{"compound": "Rb2LiTeH", "space_group": "P4/mmm", "method": "PBEsol", "remark": "without LO-TO splitting", "ω_max(Γ) [cm^-1]": 757}
{"compound": "CsBa2F5", "space_group": "I4/mmm", "method": "PET-MAD-S 1.6 (machine-learned potential)", "remark": "without LO-TO splitting", "ω_max(Γ) [cm^-1]": 317}
{"compound": "Ti3Te4", "space_group": "R-3m", "method": "rVV10", "remark": "without LO-TO splitting", "ω_max(Γ) [cm^-1]": 222}
{"compound": "VMoNbS6", "space_group": "Cm", "system": "+2% biaxial strain in the (001) plane", "method": "r2SCAN+D3(BJ)", "remark": "without LO-TO splitting", "ω_max(Γ) [cm^-1]": 412}
{"compound": "ZnSnPAs", "space_group": "R3m", "method": "PBEsol", "remark": "without LO-TO splitting", "ω_max(Γ) [cm^-1]": 320}
{"compound": "Sc2Zn2AsSbO2", "space_group": "P4mm", "method": "PET-MAD-S 1.6 (machine-learned potential)", "remark": "without LO-TO splitting", "ω_max(Γ) [cm^-1]": 517}
{"compound": "Mg5Zn2O7", "space_group": "I4/mmm", "method": "rigid-ion Morse (force field)", "remark": "without LO-TO splitting", "ω_max(Γ) [cm^-1]": 697}
{"compound": "CdGaAlSSe3", "space_group": "P1", "system": "+2% biaxial strain in the (001) plane", "method": "r2SCAN", "remark": "without LO-TO splitting", "ω_max(Γ) [cm^-1]": 411}
{"compound": "Cu2ZnPbTe4", "space_group": "I-42m", "method": "PET-OMat-S (machine-learned potential)", "remark": "without LO-TO splitting", "ω_max(Γ) [cm^-1]": 182}
{"compound": "NaYSeTe", "space_group": "I2_12_12_1", "method": "r2SCAN", "remark": "doubtful: it relaxed to a cell whose proportions differ from the given one's by over 8%; without LO-TO splitting", "ω_max(Γ) [cm^-1]": 226}
{"compound": "Fr2PdH6", "space_group": "Fm-3m", "system": "at 4 GPa", "method": "PBEsol", "remark": "without LO-TO splitting", "ω_max(Γ) [cm^-1]": 1981}
{"compound": "scandium niobate (ScNbO4)", "space_group": "Cmc2_1", "system": "+2.4% biaxial strain in the (001) plane", "method": "PET-MAD-S 1.6 (machine-learned potential)", "remark": "without LO-TO splitting", "ω_max(Γ) [cm^-1]": 914}
{"compound": "TlCdRhCl6", "space_group": "P312", "system": "-1% biaxial strain in the (10-10) plane", "method": "r2SCAN", "remark": "without LO-TO splitting", "ω_max(Γ) [cm^-1]": 310}
{"compound": "SrCaMg4Zn2Sn2", "space_group": "Amm2", "method": "r2SCAN", "remark": "without LO-TO splitting", "ω_max(Γ) [cm^-1]": 266}
{"compound": "magnesium metavanadate (MgV2O6)", "space_group": "C2/m", "method": "PET-OMat-S (machine-learned potential)", "remark": "without LO-TO splitting", "ω_max(Γ) [cm^-1]": 961, "lab value": "highest zone-centre phonon 922 cm⁻¹ (monoclinic brannerite-type, powder, 300 K, Raman)"}
{"compound": "TaMo2N", "space_group": "C2/m", "system": "on the lattice of TaV2N", "method": "r2SCAN", "remark": "without LO-TO splitting", "ω_max(Γ) [cm^-1]": 841}
{"compound": "MgPb2SnS4", "space_group": "C2/m", "system": "at 3 GPa", "method": "HSE06", "remark": "without LO-TO splitting", "ω_max(Γ) [cm^-1]": 265}
{"compound": "CdI2-type hafnium diselenide", "system": "-1.6% uniaxial strain along [1-100]", "method": "r2SCAN+D3(BJ)", "remark": "without LO-TO splitting", "ω_max(Γ) [cm^-1]": 225}
{"compound": "LaLuAg2Cu2Zn6", "space_group": "Imm2", "system": "+0.8% biaxial strain in the (010) plane", "method": "SevenNet-l3i5 (machine-learned potential)", "remark": "without LO-TO splitting", "ω_max(Γ) [cm^-1]": 225}
{"compound": "MgAgAs", "space_group": "P4/nmm", "system": "on the lattice of MgAgSb", "method": "r2SCAN", "remark": "without LO-TO splitting", "ω_max(Γ) [cm^-1]": 197}
{"compound": "Sr6TiO8", "space_group": "Fm-3m", "method": "PBEsol", "remark": "without LO-TO splitting", "ω_max(Γ) [cm^-1]": 537}
{"compound": "IrGaAl2", "space_group": "Cmcm", "method": "PBEsol", "remark": "without LO-TO splitting", "ω_max(Γ) [cm^-1]": 425}
{"compound": "L12 Fe3Pt", "space_group": "Pm-3m", "system": "-3% biaxial strain in the (111) plane", "method": "MEAM (force field)", "remark": "without LO-TO splitting", "ω_max(Γ) [cm^-1]": 266}
{"compound": "cobalt monoboride (CoB)", "space_group": "Pnma", "method": "PBEsol", "remark": "without LO-TO splitting", "ω_max(Γ) [cm^-1]": 721}